First-principles data

compound, symmetry, functional, result, measured
NaInSnTe4, I-4, r2SCAN+rVV10, average volume per atom 37.4 A^3/atom, -
MoNiZn, F-43m, r²SCAN, crystal density 8.41 g/cm³; decomposition energy (negative if stable) 363 meV/atom; E_coh 3.72 eV atom⁻¹; electronic density of states at the Fermi level N(E_F) 0.06 per eV per atom, -
Sr2ScAsS2, I4/mmm, r²SCAN, static dielectric constant κ 51.2, -
sodium bismuth disulfide, I41/amd, r2SCAN+rVV10, conduction-band density of states effective mass 1.75 mₑ; effective electron mass m_n* in the direction of lowest mass 0.12 mₑ; electron effective mass in the heaviest direction 2.14 mₑ; interband spacing to the next-higher band at the electron band edge 0.15 eV; hole density-of-states effective mass 0.65 mₑ; minimum eigenvalue of the hole effective-mass tensor 0.11 mₑ, -
Rh2BeH2, I4/mmm, PBEsol, average volume per atom 7.9 A^3/atom, -
LuThNH3, P3m1, r²SCAN, "α²F-weighted log-average phonon energy from r2SCAN 15.7 meV; London magnetic penetration depth of the defect-free crystal 88 nm; ξ_0 (clean limit, r2SCAN) 7 nm; relative spread of the superconducting gap Δ_k across the Fermi surface in r2SCAN 21 %; r2SCAN-calculated λ × mean-squared phonon energy 2550 meV²", -
Zn3BeTe4, R3m, r2SCAN+rVV10, theoretical Kane parameter E_p for the transition across the lowest direct bandgap 8.83 eV; theoretical blueshift of the optical absorption onset from the electronic band gap 0.10 eV, -
HfO(C4O4), P4/m, r²SCAN, clamped-ion dielectric permittivity ε(∞) 3.45, -
CsCd4Sb2I3, P-4m2, HSE06, theoretical min. direct gap 1.70 eV; theoretical electronic band gap E_g with SOC included 1.50 eV, -
Mg4HfAl3B4, P3m1, "r2SCAN, from the optical spectrum", Drude plasma energy ħω_p 6.06 eV, -
tantalum tetratelluride, P4/ncc, r2SCAN+rVV10, average volume per atom 29.6 A^3/atom, TaTe4 (P4cc): volume 28.89 Å³/atom (diffraction)
SrAg2Tl, Pmma, isotropic Eliashberg theory in PBEsol, isotropic Eliashberg T_c 0.0 K, -
SrPt2Si2, I4/mmm, PBE, net magnetization 0.00 μB per atom, -
HfRh2Zn, Fm-3m, r²SCAN, shear modulus μ 84.8 GPa; elastic modulus (E) 223 GPa, -
Pb3GeS4, R3m, HSE06, net magnetization 0.00 μB per atom, -
LaScGeH, I4/mmm, r²SCAN, crystal density 5.36 g/cm³; decomposition energy (negative if stable) 31 meV/atom; E_coh 4.39 eV atom⁻¹; electronic density of states at the Fermi level N(E_F) 0.29 per eV per atom, -